Q: What does SevenNet-0 (machine-learned potential) give for MnBi intermetallic (space group P63/mmc, no. 194)?
A: The ΔEf is 0.20 eV per atom.
Measurements on it find a formation enthalpy of -20.1 kJ/mol (NiAs type, 298 K).

Q: What does LDA give for Mo8VTaGe3Si3 (space group C2, no. 5) (remark: doubtful: it includes the strain energy of another functional's geometry)?
A: The ΔEf is -0.34 eV per atom.

Q: What does PBEsol give for a free-standing 2D crystal of BiSbSeTe2 (space group C2/m, no. 12) (1L) (remark: doubtful: it includes the strain energy of another functional's geometry)?
A: The ΔEf is -0.21 eV per atom.

Q: What does PBEsol give for Hf2NbTa2C5 (space group Imm2)?
A: The ΔEf is -0.81 eV per atom.

Task: estimate the SevenNet-l3i5 (machine-learned potential) result for TiPtSi2 (space group Pmn21).
Answer: ΔEf -0.64 eV per atom

Q: What does PBE give for the yttrium lead tantalum oxide YPb2TaO6 (space group Amm2, no. 38)?
A: The ΔEf is -2.32 eV per atom.

Task: estimate the PBE result for Cs6OBrCl3 (space group R-3c, no. 167) (remark: doubtful: it includes the strain energy of another functional's geometry).
Answer: ΔEf -1.67 eV per atom

Task: estimate the PBEsol result for LuScTaNbO8 (space group P2).
Answer: ΔEf -3.25 eV per atom

Q: What does r²SCAN give for a free-standing 2D crystal of alpha-GeSe (1L) (remark: doubtful: it includes the strain energy of another functional's geometry)?
A: The ΔEf is -0.13 eV per atom.

Q: What does PBEsol give for Ti2AlN (space group P63/mmc)?
A: The ΔEf is -1.31 eV per atom.

Q: What does PBEsol give for ordered Hf0.5Ti0.5O2 (space group C2/m, no. 12)?
A: The ΔEf is -3.35 eV per atom.
As measured, HfTiO4 (orthorhombic alpha-PbO2 type, disordered, Pbcn) has a formation enthalpy of -2034 kJ/mol (powder, 298 K, oxide-melt solution calorimetry with tabulated oxide enthalpies).

Q: What does MACE-MPA-0 (machine-learned potential) give for the calcium copper aluminum antimonide CaCuAlSb2 (space group P3m1, no. 156)?
A: The ΔEf is -0.39 eV per atom.

Task: estimate the LDA result for Sn2Si5C5 (space group Cm, no. 8) (remark: doubtful: it includes the strain energy of another functional's geometry).
Answer: ΔEf 0.73 eV per atom

Task: estimate the r²SCAN+D4 result for a free-standing 2D crystal of Sb2SeTe2 (space group R3m, no. 160) (1L) (remark: doubtful: it includes the strain energy of another functional's geometry).
Answer: ΔEf -0.11 eV per atom

Task: estimate the MACE-MPA-0 (machine-learned potential) result for Cr6Ti2CN3 (space group C2, no. 5).
Answer: ΔEf -0.52 eV per atom

Q: What does PBE+D2 give for the titanium niobium silicide TiNbSi4 (space group Amm2, no. 38) (remark: doubtful: it includes the strain energy of another functional's geometry)?
A: The ΔEf is -0.50 eV per atom.

Task: estimate the PBEsol result for AuIn2 intermetallic (space group Fm-3m, no. 225).
Answer: ΔEf -0.25 eV per atom
Experiment gives it a formation enthalpy of -18 kcal/mol (298.15 K).

Q: What does PBE give for TaPO (space group P21/c, no. 14)?
A: The ΔEf is -1.38 eV per atom.

Q: What does LDA give for a sheet of Ti2Mo2TeSe7 (remark: doubtful: it includes the strain energy of another functional's geometry)?
A: The ΔEf is -0.68 eV per atom.

Task: estimate the r²SCAN result for CdBe3S3Se (space group R3m, no. 160).
Answer: ΔEf -0.94 eV per atom

Q: What does r²SCAN give for ordered W0.5Mo0.5O3 (space group Pm, no. 6) (remark: doubtful: it includes the strain energy of another functional's geometry)?
A: The ΔEf is -2.14 eV per atom.

Task: estimate the SevenNet-0+D3(BJ) (machine-learned potential) result for the lead zirconium titanium oxide Pb2ZrTiO6 (space group Pmm2, no. 25).
Answer: ΔEf -2.45 eV per atom

Q: What does MACE-MPA-0+D3(BJ) (machine-learned potential) give for CdLi2GeO4 (space group C2221, no. 20)?
A: The ΔEf is -1.93 eV per atom.

Q: What does r²SCAN give for ordered SnS1.5Se0.5 (space group Pm, no. 6) (remark: doubtful: it includes the strain energy of another functional's geometry)?
A: The ΔEf is -0.48 eV per atom.

Q: What does PBEsol give for Pb3S2Se (space group P-3m1)?
A: The ΔEf is -0.55 eV per atom.

Task: estimate the PBEsol result for a free-standing 2D crystal of Sn3GeTe3SSe4.
Answer: ΔEf -0.15 eV per atom

Task: estimate the revPBE+D3(BJ) result for BiSbSe3 (space group R3m, no. 160) (remark: doubtful: it includes the strain energy of another functional's geometry).
Answer: ΔEf -0.33 eV per atom

Task: estimate the PBEsol result for Cd3Se2Te (space group P3m1, no. 156).
Answer: ΔEf -0.48 eV per atom

Q: What does PBE give for TaNbRu2 (space group P4/mmm)?
A: The ΔEf is -0.27 eV per atom.

Task: estimate the PET-MAD-S 1.6+D3(BJ) (machine-learned potential) result for Bi4Sb4Se6TeS5 (space group Pm, no. 6).
Answer: ΔEf -0.35 eV per atom

Task: estimate the PBEsol result for Ba3SrCl8 (space group Pm-3m).
Answer: ΔEf -2.62 eV per atom

Q: What does PET-MAD-S 1.6 (machine-learned potential) give for ordered Ga0.4Al0.6Sb (space group Imm2, no. 44)?
A: The ΔEf is -0.25 eV per atom.